First-principles data

## tetragonal Mn2K2RbF7 (I4/mmm)
PBE0 results
remark: not the ground state
largest local spin magnetic moment μ_spin: 4.255 Bohr magnetons

## KGdAsP (P212121)
PBE+U results
largest local spin magnetic moment μ_spin: 6.910 Bohr magnetons

## hexagonal VRbCl3 (P63/mmc), +2.25% biaxial strain in the (0001) plane
DFT (PBE) results
largest local spin magnetic moment μ_spin: 2.607 Bohr magnetons
E(ε) − E(0): 2.135 meV/atom
direction-averaged in-plane stress σ_ip (positive for tension): 0.650 GPa
measured: unstrained VRbCl3 (P63/mmc): ordered moment 2.31 μB (for V, extrapolated to 0 K, by neutron scattering)

## trigonal AlCuCo (P3m1)
DFT (PBEsol) results
remark: doubtful
largest local spin magnetic moment μ_spin: 1.170 Bohr magnetons

## ZrTa2Ni3Si6 (Immm)
DFT (PBE) results
largest local spin magnetic moment μ_spin: 0.000 Bohr magnetons

## hexagonal MnCaN2 (P63/mmc)
DFT (PBE) results
largest local spin magnetic moment μ_spin: 2.840 Bohr magnetons

## orthorhombic CoInBa2O5 (Imma)
PBE+U results
largest local spin magnetic moment μ_spin: 2.860 Bohr magnetons

## Bi2CoAlO6 (Pmm2)
r²SCAN+rVV10 results
remark: not the ground state
largest local spin magnetic moment μ_spin: 2.977 Bohr magnetons

## MnCr2O4 (F-43m), +1% biaxial strain in the (001) plane
PBEsol+U results
largest local spin magnetic moment μ_spin: 4.558 Bohr magnetons

## rhombohedral Cr2S3 (R-3), +2.4% uniaxial strain along [0001]
PBEsol+U results
largest local spin magnetic moment μ_spin: 3.021 Bohr magnetons
measured: unstrained Cr2S3 (β, R-3): ordered moment 1.36 μB (for Cr, 4.2 K, Cr II site)

## rhombohedral PbCo2Re6O18 (R-3m)
PBE+U results
largest local spin magnetic moment μ_spin: 1.990 Bohr magnetons

## CuCd2ZnO4 (Amm2)
DFT (PBEsol) results
largest local spin magnetic moment μ_spin: 0.554 Bohr magnetons

## orthorhombic BiNiCa (Pnma)
DFT (PBE) results
largest local spin magnetic moment μ_spin: 0.000 Bohr magnetons

## monoclinic Co2Li7RbO6 (C2/m)
PBE+U results
largest local spin magnetic moment μ_spin: 2.570 Bohr magnetons

## orthorhombic CrCs2OF4 (Cmcm)
PBE+U results
largest local spin magnetic moment μ_spin: 2.090 Bohr magnetons

## tetragonal Ni2RbCs2F7 (I4/mmm)
DFT (r2SCAN) results
largest local spin magnetic moment μ_spin: 1.740 Bohr magnetons